Simulation summary

Cs2ZrCl6 (cesium zirconium chloride) [P-3m1] by HSE12+SOC -> computed band gap 5.48 eV; vs measured: Cs2ZrCl6 (Fm-3m): optical gap = 4.77 eV (nanostructure, UV-visible absorption onset)
Li2GeF6 (lithium hexafluorogermanate) [P-31m] by PET-MAD-S 1.6 (machine-learned potential) -> volume per atom 9.6 A^3/atom; vs measured: Li2GeF6 (P321): volume = 10.48 Å³/atom (diffraction)
RhZn2Ga [P6_3/mmc] by r2SCAN -> lattice constant a 4.180 angstrom, c-axis length 7.986 angstrom, crystallographic density Dx 8.337 g/cm^3, avg. NN distance rNN 2.504 angstrom
SbAuNiSn [P3m1] by HSE06 -> electronic DOS in a window of about ±0.2 eV centered on the Fermi energy 0.322 states/eV per atom, mean magnitude of the group velocity on the Fermi surface 8.945 10⁵ m/s
Cd5Ag [P-6m2], using the Au5Ag cell parameters by PBEsol (remark: doubtful) -> electronic DOS in a window of about ±0.2 eV centered on the Fermi energy 0.237 states/eV per atom
TiSi2C3 [P3m1] by MACE-MPA-0 (machine-learned potential) -> C44 80.96 GPa, Hill-averaged Poisson ratio 0.276
TaHfWMo [F-43m] by HSE06 (remark: doubtful: it includes the strain energy of another functional's geometry) -> formation energy from the elements 0.07 eV/atom
Rb2AuAgS2 [C2/m] by PBEsol -> Debye temperature ΘD from the average sound velocity 115.9 K
RbTcF6 [Fm-3m] by PET-OMat-S (machine-learned potential) -> volume per atom 26.1 A^3/atom
Ag2Te2Se [C2/m], strained +3.6% in shear between [100] and [010] by HSE06 -> lowest zone-centre optic mode frequency (negative when imaginary) 38.03 cm⁻¹
zinc blende gallium nitride [F-43m], -1.5% strain applied along the [111] axis by r2SCAN -> computed band gap 2.10 eV; vs measured: unstrained GaN (zincblende, F-43m): band gap = 3.3 eV (0 K)
Sn5Ge2Si3 [R3m] by PBEsol -> electronic DOS in a window of about ±0.2 eV centered on the Fermi energy 0.190 states/eV per atom, GH 26.05 GPa, VRH Young's modulus 67.21 GPa, C11 84.31 GPa, C12 37.49 GPa, C13 31.84 GPa